Computed values

rock-salt ScAs (Fm-3m)
functional: DFT-LDA
isotropic Poisson ratio (VRH): 0.248
longitudinal wave speed cL in a polycrystal: 5.898 km s⁻¹
transverse wave speed cT in a polycrystalline solid: 3.415 km s⁻¹
Debye temperature from elastic constants: 420.6 K

ordered Nb₀.₅Ta₀.₅W (No. 35)
functional: DFT (r2SCAN)
isotropic Poisson ratio (VRH): 0.341
longitudinal wave speed cL in a polycrystal: 4.788 km s⁻¹
transverse wave speed cT in a polycrystalline solid: 2.353 km s⁻¹
Debye temperature from elastic constants: 307.0 K

hexagonal Li3P (P63/mmc), +0.5% biaxial strain in the (11-20) plane
functional: DFT (PBEsol)
isotropic Poisson ratio (VRH): 0.161
longitudinal wave speed cL in a polycrystal: 7.604 km s⁻¹
transverse wave speed cT in a polycrystalline solid: 4.833 km s⁻¹
Debye temperature from elastic constants: 649.2 K

zinc-blende boron arsenide, ε_biax = +2.4% in the (001) plane
functional: DFT (PBEsol)
isotropic Poisson ratio (VRH): 0.127
longitudinal wave speed cL in a polycrystal: 7.491 km s⁻¹
transverse wave speed cT in a polycrystalline solid: 4.896 km s⁻¹
Debye temperature from elastic constants: 660.7 K
measured: unstrained BAs (cubic, F-43m): Poisson's ratio = 0.22; unstrained BAs (zincblende, F-43m): Debye temperature = 800 K

rock-salt strontium oxide (No. 225), at a pressure of 3 GPa
functional: DFT (PBEsol)
isotropic Poisson ratio (VRH): 0.253
longitudinal wave speed cL in a polycrystal: 6.049 km s⁻¹
transverse wave speed cT in a polycrystalline solid: 3.478 km s⁻¹
Debye temperature from elastic constants: 452.4 K
measured: SrO (Fm-3m) at ambient pressure: Poisson's ratio = 0.235 (isotropic average of measured elastic constants); SrO (rock salt, Fm-3m) at ambient pressure: longitudinal speed of sound = 5.817 km/s (single crystal, 298 K, Hill average from single-crystal constants, ultrasonic pulse), transverse speed of sound = 3.43 km/s (polycrystal), Debye temperature = 437.8 K (298 K, from elastic constants, Hill average of single-crystal elastic constants, ultrasonic pulse)

periclase (magnesium oxide)
functional: DFT (PBEsol)
isotropic Poisson ratio (VRH): 0.187
longitudinal wave speed cL in a polycrystal: 9.611 km s⁻¹
transverse wave speed cT in a polycrystalline solid: 5.964 km s⁻¹
Debye temperature from elastic constants: 930.0 K
measured: Poisson's ratio = 0.18 (rock salt, 293 K), longitudinal speed of sound = 9.7 km/s (periclase, 298 K, isotropic aggregate (VRH)), transverse speed of sound = 6.05 km/s (periclase, 298 K, isotropic aggregate (VRH)), Debye temperature = 950 K (from elastic constants, approximate value)

3C-gallium phosphide, ε_biax = -1% in the (001) plane
functional: DFT (PBEsol)
isotropic Poisson ratio (VRH): 0.251
longitudinal wave speed cL in a polycrystal: 6.181 km s⁻¹
transverse wave speed cT in a polycrystalline solid: 3.562 km s⁻¹
Debye temperature from elastic constants: 434.8 K
measured: unstrained GaP (F-43m): Poisson's ratio = 0.305 (298 K), longitudinal speed of sound = 6.32 km/s (298 K), transverse speed of sound = 3.75 km/s; unstrained GaP (zincblende, F-43m): Debye temperature = 450 K

rock-salt lanthanum phosphide, at a pressure of 2 GPa
functional: DFT (PBEsol)
isotropic Poisson ratio (VRH): 0.264
longitudinal wave speed cL in a polycrystal: 5.256 km s⁻¹
transverse wave speed cT in a polycrystalline solid: 2.977 km s⁻¹
Debye temperature from elastic constants: 332.5 K

face-centered cubic platinum
functional: DFT (PBEsol)
isotropic Poisson ratio (VRH): 0.394
longitudinal wave speed cL in a polycrystal: 4.190 km s⁻¹
transverse wave speed cT in a polycrystalline solid: 1.752 km s⁻¹
Debye temperature from elastic constants: 239.2 K
measured: Poisson's ratio = 0.39 (298 K, annealed), longitudinal speed of sound = 3.96 km/s (polycrystal, 293 K), transverse speed of sound = 1.79 km/s (ultrasonic), Debye temperature = 230 K (fcc)

antifluorite potassium telluride, at a pressure of 4.5 GPa
functional: DFT (PBEsol)
isotropic Poisson ratio (VRH): 0.430
longitudinal wave speed cL in a polycrystal: 3.513 km s⁻¹
transverse wave speed cT in a polycrystalline solid: 1.234 km s⁻¹
Debye temperature from elastic constants: 126.5 K

zinc-blende GaSb (F-43m), at 1 GPa
functional: DFT (PBEsol)
isotropic Poisson ratio (VRH): 0.261
longitudinal wave speed cL in a polycrystal: 4.178 km s⁻¹
transverse wave speed cT in a polycrystalline solid: 2.376 km s⁻¹
Debye temperature from elastic constants: 259.1 K
measured: GaSb (F-43m) at ambient pressure: longitudinal speed of sound = 4.3 km/s, transverse speed of sound = 2.52 km/s; GaSb (zincblende, F-43m) at ambient pressure: Poisson's ratio = 0.31, Debye temperature = 266 K (300 K)

rock-salt potassium bromide
functional: DFT (PBEsol)
isotropic Poisson ratio (VRH): 0.279
longitudinal wave speed cL in a polycrystal: 3.091 km s⁻¹
transverse wave speed cT in a polycrystalline solid: 1.711 km s⁻¹
Debye temperature from elastic constants: 173.9 K
measured: Poisson's ratio = 0.3 (rocksalt), longitudinal speed of sound = 3.075 km/s (isotropic speed), transverse speed of sound = 1.695 km/s (isotropic speed), Debye temperature = 177 K (representative value)

α′-Ag₃In
functional: WC
isotropic Poisson ratio (VRH): 0.382
longitudinal wave speed cL in a polycrystal: 3.649 km s⁻¹
transverse wave speed cT in a polycrystalline solid: 1.595 km s⁻¹
Debye temperature from elastic constants: 203.9 K

C15 LaMg₂
functional: DFT (r2SCAN)
isotropic Poisson ratio (VRH): 0.257
longitudinal wave speed cL in a polycrystal: 4.241 km s⁻¹
transverse wave speed cT in a polycrystalline solid: 2.424 km s⁻¹
Debye temperature from elastic constants: 263.0 K

fluorite cadmium fluoride (No. 225)
functional: DFT-LDA
isotropic Poisson ratio (VRH): 0.371
longitudinal wave speed cL in a polycrystal: 5.118 km s⁻¹
transverse wave speed cT in a polycrystalline solid: 2.319 km s⁻¹
Debye temperature from elastic constants: 335.8 K
measured: Poisson's ratio = 0.36 (fluorite, 295 K, Hill average of single-crystal constants, ultrasonic pulse), longitudinal speed of sound = 4.838 km/s (fluorite, 295 K, Hill average of single-crystal constants, ultrasonic pulse), transverse speed of sound = 2.26 km/s (fluorite, 295 K, Hill average of single-crystal constants, ultrasonic pulse), Debye temperature = 317 K (CaF2 type, 298 K, diffraction, X-ray Debye-Waller factors)

alpha-germanium
functional: DFT (PBEsol)
isotropic Poisson ratio (VRH): 0.212
longitudinal wave speed cL in a polycrystal: 4.986 km s⁻¹
transverse wave speed cT in a polycrystalline solid: 3.013 km s⁻¹
Debye temperature from elastic constants: 349.5 K
measured: Poisson's ratio = 0.278 (diamond cubic, 125 to 375 K), longitudinal speed of sound = 5400 m/s, or 5.4 km/s (low frequency), transverse speed of sound = 3.207 km/s (cubic, 0 K), Debye temperature = 370 K (diamond)